{"formula": "Ni5Cu", "sg": "P-6m2, No. 187", "case": "+1.5% biaxial strain parallel to (0001)", "xc": "vdW-DF2", "computed band gap [eV]": 0.00}
{"formula": "ordered Hf2.5Ti1.5Cr3", "sg": "Pm, No. 6", "xc": "HSE12s", "computed band gap [eV]": 0.00}
{"formula": "BaCuBiS3", "sg": "P21/m", "case": "-0.75% uniaxial strain along [010]", "xc": "HSE06", "computed band gap [eV]": 1.92}
{"formula": "AgCNS", "sg": "C2/c, No. 15", "case": "uniaxial [100] strain of -1.5%", "xc": "GW (G0W0 from r²SCAN)", "computed band gap [eV]": 3.83, "lab value": "AgCNS (C2/c): band gap 3.4 eV (powder, nanostructure, diffuse reflectance)"}
{"formula": "AsRhF6", "sg": "R-3, No. 148", "xc": "LDA", "computed band gap [eV]": 1.05}
{"formula": "C6H14Se5", "sg": "C2", "case": "at 3 GPa", "xc": "MS-B86bl", "computed band gap [eV]": 3.21}
{"formula": "WRu3CoSi5", "sg": "P4mm, No. 99", "case": "-1.2% biaxial strain parallel to (001)", "xc": "HSE12s", "computed band gap [eV]": 0.00}
{"formula": "RbMg4PAs2", "sg": "P4/mmm, No. 123", "case": "with the lattice vectors of CsMg4PAs2", "xc": "PBEsol", "computed band gap [eV]": 1.23}